Relaxed structures from a DFT study of Ag on B's site in BN (P63/mmc)

They can include metastable forms and reference structures, such as a clean host or a free molecule. Learned potentials proposed many of the starting structures, and made any amorphous part.

A periodic cell (AgB47N48, charge +2, net moment 2 μB), relaxed in DD-RSH-CAM with forces of up to 0.19 eV/Å left:
96
Lattice="3.7508 -6.4965 6.5286 -7.5016 0 6.5286 -5.001 -8.662 0" pbc="T T T"
N -2.475 -5.776 1.422
B -3.681 -5.017 1.354
B -1.223 -5.05 1.519
N -3.744 -3.599 1.462
N -1.242 -3.612 1.542
B -2.488 -2.894 1.53
B -3.73 -9.441 1.592
B 0.008 -2.902 1.569
N -2.513 -1.462 1.569
N 0.003 -1.446 1.553
B -1.261 -0.772 1.564
N -6.419 -8.012 1.7
N -3.595 -8.011 1.731
Ag -5.011 -6.839 2.963
B -3.752 -12.274 4.882
N -5.004 -11.552 4.904
N -2.498 -11.553 4.884
B -7.511 -10.114 4.948
B -2.493 -10.114 4.912
N -8.755 -9.388 4.924
N -1.248 -9.388 4.888
B -8.76 -7.948 4.939
B -1.239 -7.947 4.922
N 0.002 -7.22 4.882
B 0.003 -5.778 4.888
N -1.252 -5.057 4.921
N 1.25 -5.053 4.874
B -6.255 -3.601 4.94
B -1.253 -3.612 4.917
N -5.002 -2.892 4.926
N -2.503 -2.891 4.925
B -5.005 -1.444 4.903
B -5.001 -10.116 4.97
N -6.255 -9.394 5.003
N -3.747 -9.392 4.983
N -7.506 -7.223 5.01
N -2.494 -7.224 5.004
B -7.513 -5.777 4.987
B -2.489 -5.779 4.999
N -6.252 -5.056 5.016
N -3.75 -5.056 5.029
B -3.751 -3.603 4.96
B -6.285 -7.969 5.072
B -3.718 -7.967 5.062
N -5.002 -7.232 5.078
B -5.001 -5.749 5.121
N -3.785 -12.267 7.947
N -1.26 -12.09 7.888
B -2.584 -11.501 7.887
B -3.834 -13.699 8.012
N -2.52 -10.084 8.006
B -1.255 -9.381 8.032
B -9.924 -7.208 8.033
N -6.269 -12.278 8.129
B -5.037 -11.545 8.059
N -9.986 -10.133 8.147
N -5.015 -10.11 8.11
B -8.739 -9.401 8.147
B -3.778 -9.374 8.095
N -1.255 -7.951 8.109
N -8.716 -7.949 8.109
N -3.754 -7.941 8.146
B -7.472 -7.22 8.141
B -2.506 -7.225 8.144
B -0.015 -7.232 8.101
N -7.494 -5.78 8.128
N -0.04 -5.785 8.085
B -1.285 -5.055 8.129
N -6.252 -3.616 8.148
B -7.513 -11.559 8.165
N -7.503 -10.116 8.162
B -6.258 -9.388 8.153
N -6.241 -7.947 8.161
B -4.999 -7.22 8.178
N -5.006 -5.781 8.178
N -2.514 -5.788 8.164
B -6.248 -5.057 8.164
B -3.757 -5.065 8.183
N -3.753 -3.627 8.182
B -4.994 -2.913 8.167
B -7.504 -14.439 11.407
N -8.753 -13.717 11.413
N -6.251 -13.719 11.428
B -8.748 -12.276 11.396
B -6.251 -12.275 11.41
N -7.498 -11.551 11.398
N -4.998 -11.553 11.43
B -7.496 -10.106 11.389
B -4.999 -10.106 11.404
N -6.247 -9.385 11.384
N -3.749 -9.385 11.414
B -6.248 -7.942 11.389
B -3.751 -7.94 11.399
N -4.999 -7.219 11.395
N -2.5 -7.219 11.414
B -5.003 -5.777 11.395

A periodic cell (AgB47N48, charge +2, net moment 4 μB), relaxed in DD-RSH-CAM with forces of up to 0.21 eV/Å left:
96
Lattice="3.7508 -6.4965 6.5286 -7.5016 0 6.5286 -5.001 -8.662 0" pbc="T T T"
B -3.683 -5.004 1.345
N -2.482 -5.772 1.415
B -1.225 -5.049 1.514
N -3.742 -3.597 1.458
N -1.244 -3.614 1.537
B -2.487 -2.889 1.523
N 0.006 -1.451 1.538
B -1.261 -0.769 1.537
B -3.73 -9.449 1.569
N -6.423 -8.023 1.64
B 0.009 -2.904 1.564
N -2.513 -1.461 1.553
N -3.613 -8.008 1.679
Ag -5.002 -6.931 2.934
B -3.754 -12.274 4.893
N -5.003 -11.551 4.912
N -2.5 -11.552 4.904
B -7.509 -10.113 4.949
B -2.494 -10.111 4.926
N -8.754 -9.387 4.924
N -1.248 -9.386 4.899
B -8.759 -7.947 4.941
B -1.24 -7.944 4.927
N 0.001 -7.219 4.882
B 0 -5.777 4.892
N -1.252 -5.055 4.921
N 1.249 -5.053 4.881
B -6.254 -3.602 4.933
B -1.253 -3.611 4.919
N -5.002 -2.891 4.918
N -2.503 -2.89 4.924
B -5.004 -1.445 4.9
B -5.002 -10.114 4.979
N -6.254 -9.392 5.011
N -3.748 -9.391 4.995
N -7.506 -7.222 5.013
N -2.494 -7.222 5.009
B -7.51 -5.777 4.983
B -2.491 -5.776 4.998
N -6.252 -5.055 5.003
N -3.749 -5.054 5.023
B -3.751 -3.603 4.955
B -6.279 -7.963 5.081
B -3.721 -7.962 5.076
N -5 -7.228 5.098
B -5 -5.75 5.108
N -3.778 -12.262 7.948
N -1.257 -12.128 7.891
B -2.582 -11.492 7.884
B -3.825 -13.703 7.996
N -2.523 -10.084 8.01
B -1.257 -9.375 8.031
B -9.926 -7.207 8.017
N -6.264 -12.276 8.132
B -5.032 -11.542 8.065
N -9.986 -10.134 8.142
N -5.012 -10.107 8.121
B -8.738 -9.4 8.144
B -3.778 -9.367 8.107
N -8.722 -7.947 8.101
N -1.257 -7.95 8.109
B -7.475 -7.217 8.141
B -0.013 -7.228 8.09
N -7.496 -5.778 8.126
N -0.039 -5.782 8.071
B -1.281 -5.054 8.127
N -6.25 -3.616 8.149
B -7.508 -11.558 8.171
N -7.502 -10.114 8.169
B -6.257 -9.386 8.163
N -6.245 -7.944 8.172
N -3.758 -7.936 8.16
B -5.003 -7.216 8.189
B -2.508 -7.222 8.152
N -5.006 -5.777 8.188
N -2.513 -5.784 8.172
B -6.249 -5.057 8.167
B -3.756 -5.062 8.192
N -3.75 -3.623 8.191
B -4.992 -2.914 8.168
B -7.504 -14.441 11.414
N -8.752 -13.717 11.428
N -6.252 -13.718 11.435
B -8.75 -12.275 11.412
B -6.25 -12.274 11.418
N -7.499 -11.551 11.416
N -4.998 -11.553 11.431
B -7.497 -10.106 11.399
B -5 -10.106 11.404
N -6.249 -9.386 11.386
N -3.75 -9.385 11.411
B -6.249 -7.941 11.39
B -3.752 -7.94 11.399
N -5 -7.219 11.396
N -2.501 -7.22 11.414
B -5.004 -5.777 11.405

A periodic cell (AgB47N48, charge +2, net moment 4 μB), relaxed in HSE06 with forces of up to 0.11 eV/Å left:
96
Lattice="3.7508 -6.4965 6.5286 -7.5016 0 6.5286 -5.001 -8.662 0" pbc="T T T"
N -2.487 -5.772 1.429
B -3.7 -5.012 1.36
B -1.232 -5.049 1.523
N -3.747 -3.593 1.459
N -1.246 -3.612 1.541
B -2.49 -2.887 1.519
N -2.517 -1.458 1.543
B -3.731 -9.442 1.578
N -6.405 -8.016 1.625
B 0.005 -2.901 1.573
N 0.004 -1.451 1.558
B -1.262 -0.759 1.55
N -3.605 -8.017 1.674
Ag -5.017 -7.034 2.898
B -3.753 -12.274 4.89
N -2.501 -11.551 4.897
N -5.003 -11.549 4.907
B -7.508 -10.111 4.943
B -2.496 -10.112 4.922
N -8.753 -9.386 4.917
N -1.249 -9.386 4.894
B -8.758 -7.945 4.936
B -1.241 -7.943 4.922
N 0.002 -7.219 4.875
B 0.002 -5.776 4.886
N -1.251 -5.054 4.914
N 1.25 -5.053 4.876
B -6.255 -3.602 4.925
B -3.749 -3.602 4.945
B -1.252 -3.61 4.911
N -5.002 -2.89 4.909
N -2.501 -2.888 4.916
B -5.004 -1.444 4.892
B -5.001 -10.113 4.978
N -6.254 -9.39 5.01
N -3.748 -9.389 4.995
N -7.505 -7.22 5.01
N -2.493 -7.221 5.007
B -7.509 -5.774 4.977
B -2.491 -5.775 4.991
N -6.253 -5.052 4.999
N -3.747 -5.051 5.015
B -6.278 -7.96 5.078
B -3.722 -7.96 5.072
N -5 -7.223 5.091
B -5 -5.747 5.087
N -1.258 -12.134 7.9
B -2.568 -11.502 7.901
B -3.809 -13.705 8.017
N -3.776 -12.262 7.968
N -2.519 -10.084 8.016
B -1.258 -9.372 8.036
B -9.936 -7.21 8.031
N -6.263 -12.273 8.139
B -5.027 -11.543 8.077
N -9.983 -10.132 8.135
N -5.01 -10.105 8.131
B -8.737 -9.399 8.144
B -3.774 -9.37 8.117
N -8.72 -7.948 8.098
N -1.262 -7.944 8.113
B -7.477 -7.215 8.144
B -0.014 -7.227 8.087
N -7.498 -5.775 8.135
N -0.037 -5.782 8.066
B -1.277 -5.052 8.128
B -7.508 -11.557 8.178
N -7.499 -10.113 8.175
B -6.254 -9.383 8.171
N -6.246 -7.942 8.182
N -3.76 -7.937 8.17
B -5.003 -7.214 8.2
B -2.513 -7.217 8.159
N -5.006 -5.776 8.2
N -2.513 -5.78 8.18
B -6.248 -5.055 8.176
B -3.757 -5.059 8.201
N -6.253 -3.614 8.157
N -3.751 -3.62 8.198
B -4.995 -2.911 8.17
B -7.504 -14.44 11.415
N -8.753 -13.717 11.429
N -6.252 -13.717 11.429
B -8.752 -12.275 11.414
B -6.251 -12.274 11.412
N -7.499 -11.551 11.408
N -4.999 -11.552 11.423
B -7.497 -10.106 11.392
B -5 -10.105 11.396
N -6.249 -9.386 11.377
N -3.75 -9.384 11.404
B -6.249 -7.941 11.384
B -3.752 -7.94 11.395
N -5 -7.219 11.392
N -2.5 -7.22 11.409
B -5.003 -5.778 11.407

A periodic cell (AgB47N48, charge +1, net moment 1 μB), relaxed in HSE06 with forces of up to 0.11 eV/Å left:
96
Lattice="3.7508 -6.4965 6.5286 -7.5016 0 6.5286 -5.001 -8.662 0" pbc="T T T"
B -3.736 -9.427 1.711
N -6.412 -8.012 1.666
N -3.585 -8.018 1.66
B -2.435 -7.207 1.737
N -2.477 -5.769 1.739
B -1.228 -5.047 1.693
N -1.244 -3.609 1.694
B -2.494 -2.892 1.728
B 0.007 -2.895 1.677
N -2.515 -1.456 1.722
N 0.003 -1.451 1.706
B -1.256 -0.757 1.724
N -5.005 -5.629 1.793
B -3.708 -5.034 1.79
N -3.748 -3.599 1.763
B -3.759 -12.271 4.81
N -2.503 -11.549 4.788
N 1.247 -5.055 4.787
N -5 -11.551 4.884
B -7.499 -10.108 4.918
B -5.001 -10.105 4.902
B -2.502 -10.099 4.857
N -8.75 -9.385 4.892
N -6.25 -9.386 4.915
N -3.75 -9.385 4.896
N -1.25 -9.385 4.88
B -8.744 -7.945 4.861
B -6.247 -7.941 4.914
B -3.752 -7.939 4.915
B -1.252 -7.939 4.9
N -7.5 -7.22 4.898
N -5 -7.219 4.926
N -2.5 -7.22 4.917
N 0 -7.22 4.881
B -7.5 -5.777 4.9
B -5 -5.777 4.926
B -2.501 -5.776 4.927
B -0.008 -5.778 4.861
N -6.252 -5.054 4.918
N -3.75 -5.054 4.933
N -1.25 -5.054 4.909
B -6.25 -3.612 4.907
B -3.749 -3.611 4.932
B -1.251 -3.611 4.911
N -5 -2.889 4.914
N -2.499 -2.889 4.93
B -4.994 -1.45 4.87
Ag -1.251 -13.564 6.954
B -7.505 -11.551 8.141
B -6.251 -9.383 8.15
N -6.239 -7.942 8.144
N -3.752 -7.939 8.146
B -4.996 -7.219 8.13
N -5.001 -5.777 8.126
N -2.512 -5.782 8.138
B -6.245 -5.054 8.147
B -3.755 -5.059 8.12
N -3.748 -3.618 8.138
N -6.262 -12.273 8.157
N -3.776 -12.264 8.242
B -5.023 -11.541 8.188
N -9.981 -10.126 8.212
N -7.496 -10.11 8.152
N -5.006 -10.104 8.17
B -8.736 -9.391 8.197
B -3.765 -9.375 8.191
N -8.71 -7.947 8.235
N -1.257 -7.946 8.193
B -7.474 -7.216 8.181
B -2.505 -7.223 8.153
B -0.014 -7.225 8.223
N -7.49 -5.774 8.176
N -0.04 -5.783 8.228
B -1.276 -5.053 8.17
N -6.248 -3.612 8.164
B -4.994 -2.903 8.163
B -3.815 -13.702 8.253
B -2.55 -11.523 8.3
N -2.513 -10.089 8.264
B -1.255 -9.38 8.252
N -8.752 -13.721 11.234
B -8.753 -12.247 11.242
B -7.477 -14.455 11.254
N -6.247 -13.717 11.317
B -6.244 -12.271 11.336
N -7.5 -11.549 11.314
B -3.751 -7.948 11.341
N -5.003 -7.224 11.316
N -2.498 -7.224 11.322
B -5.026 -5.792 11.251
N -5.002 -11.551 11.403
B -7.502 -10.1 11.378
B -5.002 -10.107 11.406
N -6.253 -9.386 11.403
N -3.751 -9.385 11.408
B -6.258 -7.945 11.379

A periodic cell (AgB47N48, charge +1, net moment 3 μB), relaxed in HSE06 with forces of up to 0.26 eV/Å left:
96
Lattice="3.7508 -6.4965 6.5286 -7.5016 0 6.5286 -5.001 -8.662 0" pbc="T T T"
B -3.731 -9.448 1.513
B -2.438 -7.205 1.53
N -2.491 -5.774 1.523
B -3.733 -5.025 1.495
N -3.748 -3.59 1.525
B -2.5 -2.889 1.53
N -2.517 -1.457 1.508
N 0.004 -1.456 1.497
B -1.266 -0.753 1.46
N -3.619 -8.019 1.621
B -1.239 -5.049 1.57
N -1.248 -3.612 1.558
B 0.002 -2.902 1.557
Ag -5.072 -7.214 2.864
B -3.748 -12.273 4.885
N -2.498 -11.55 4.887
N -5 -11.548 4.905
B -7.507 -10.109 4.938
B -2.493 -10.111 4.924
N -8.752 -9.383 4.913
N -1.247 -9.385 4.893
B -8.76 -7.942 4.93
B -1.239 -7.943 4.918
N 0.004 -7.218 4.87
B 0.003 -5.774 4.878
N -1.25 -5.052 4.902
N 1.253 -5.053 4.865
B -6.252 -3.604 4.92
B -3.751 -3.602 4.936
B -1.25 -3.609 4.906
N -5.002 -2.886 4.906
N -2.501 -2.887 4.913
B -5.003 -1.443 4.888
B -5 -10.113 4.977
N -6.253 -9.387 5.005
N -3.747 -9.388 4.993
N -7.507 -7.217 4.998
N -2.492 -7.219 4.993
B -7.504 -5.769 4.97
B -2.493 -5.772 4.974
N -6.248 -5.051 4.996
N -3.746 -5.048 5.002
B -6.276 -7.954 5.067
B -3.722 -7.955 5.059
N -4.999 -7.222 5.082
B -4.996 -5.748 5.064
N -2.644 -14.509 7.964
B -3.804 -13.7 7.993
N -3.774 -12.259 8.036
N -1.261 -12.11 8.024
B -2.541 -11.512 8.018
N -6.262 -12.27 8.147
B -5.018 -11.542 8.114
N -9.983 -10.134 8.096
N -2.518 -10.075 8.076
B -8.737 -9.395 8.126
B -3.766 -9.368 8.14
B -1.257 -9.373 8.086
N -8.721 -7.946 8.108
N -1.259 -7.936 8.125
B -0.013 -7.22 8.072
N -0.035 -5.777 8.058
B -1.272 -5.05 8.13
N -6.25 -3.614 8.148
B -4.991 -2.912 8.147
B -7.505 -11.553 8.169
N -7.499 -10.108 8.165
N -5.009 -10.1 8.154
B -6.25 -9.382 8.176
N -6.244 -7.939 8.186
N -3.756 -7.931 8.176
B -7.479 -7.215 8.16
B -4.999 -7.214 8.201
B -2.505 -7.215 8.163
N -7.498 -5.775 8.156
N -5.005 -5.774 8.199
N -2.511 -5.776 8.179
B -6.249 -5.054 8.178
B -3.754 -5.058 8.194
N -3.748 -3.619 8.18
B -7.51 -14.434 11.409
N -8.754 -13.712 11.419
N -6.253 -13.717 11.427
B -8.749 -12.273 11.411
B -6.253 -12.272 11.412
N -4.998 -11.552 11.426
N -7.499 -11.548 11.399
B -7.496 -10.106 11.395
B -4.997 -10.106 11.398
N -6.246 -9.386 11.38
N -3.747 -9.382 11.402
B -6.248 -7.943 11.383
B -3.751 -7.937 11.39
N -5.001 -7.219 11.384
N -2.498 -7.216 11.407
B -4.997 -5.775 11.402

A periodic cell (AgB47N48, charge +1, net moment 1 μB), relaxed in HSE06:
96
Lattice="3.7508 -6.4965 6.5286 -7.5016 0 6.5286 -5.001 -8.662 0" pbc="T T T"
N -2.486 -5.766 1.546
B -3.717 -5.019 1.499
N -3.749 -3.586 1.524
B -2.496 -2.891 1.532
N -2.521 -1.459 1.509
N -0.002 -1.464 1.528
B -1.263 -0.77 1.473
B -3.747 -9.44 1.553
B -2.453 -7.195 1.567
B -1.233 -5.049 1.579
N -1.248 -3.612 1.562
B 0.005 -2.906 1.569
N -3.606 -8.027 1.691
Ag -5.057 -7.208 2.825
B -3.749 -12.273 4.88
N -2.499 -11.55 4.88
N -5.001 -11.549 4.906
B -7.507 -10.109 4.937
B -2.493 -10.112 4.92
N -8.751 -9.383 4.908
N -1.249 -9.384 4.891
B -8.758 -7.943 4.926
B -1.241 -7.943 4.917
N 0.002 -7.218 4.87
B 0.002 -5.774 4.876
N -1.25 -5.052 4.905
N 1.251 -5.052 4.861
B -6.253 -3.602 4.92
B -3.75 -3.602 4.937
B -1.25 -3.609 4.906
N -5.001 -2.887 4.907
N -2.5 -2.887 4.912
B -5.002 -1.443 4.888
B -4.999 -10.113 4.977
N -6.252 -9.388 5.003
N -3.747 -9.387 4.994
N -7.502 -7.218 4.991
N -2.494 -7.218 4.996
B -7.507 -5.77 4.968
B -2.494 -5.771 4.978
N -6.251 -5.051 4.99
N -3.747 -5.049 5.004
B -6.272 -7.955 5.07
B -3.724 -7.954 5.065
N -4.999 -7.219 5.086
B -4.998 -5.748 5.07
N -2.646 -14.526 7.975
B -3.802 -13.699 8.003
N -3.769 -12.262 8.047
N -1.248 -12.101 8.015
B -2.54 -11.514 8.02
N -6.26 -12.27 8.145
B -5.019 -11.541 8.119
N -9.987 -10.124 8.09
N -2.515 -10.079 8.079
B -8.741 -9.392 8.122
B -3.765 -9.37 8.141
B -1.257 -9.37 8.085
N -8.73 -7.947 8.103
N -1.261 -7.935 8.123
B -0.015 -7.22 8.073
N -0.031 -5.778 8.063
B -1.271 -5.049 8.13
N -6.248 -3.617 8.145
B -4.996 -2.905 8.138
B -7.505 -11.551 8.164
N -7.5 -10.108 8.16
N -5.008 -10.102 8.154
B -6.254 -9.383 8.171
N -6.249 -7.941 8.175
N -3.757 -7.933 8.174
B -7.487 -7.215 8.15
B -5.003 -7.215 8.194
B -2.508 -7.214 8.162
N -7.495 -5.776 8.153
N -5.002 -5.776 8.189
N -2.511 -5.774 8.172
B -6.247 -5.056 8.172
B -3.754 -5.054 8.186
N -3.75 -3.614 8.17
B -7.504 -14.436 11.399
N -8.751 -13.715 11.389
N -6.25 -13.716 11.419
B -8.749 -12.274 11.397
B -6.252 -12.272 11.408
N -4.999 -11.55 11.425
N -7.499 -11.55 11.393
B -7.498 -10.107 11.392
B -5 -10.105 11.399
N -6.249 -9.384 11.38
N -3.749 -9.383 11.402
B -6.249 -7.941 11.381
B -3.751 -7.939 11.389
N -5 -7.218 11.379
N -2.499 -7.218 11.402
B -4.999 -5.774 11.388
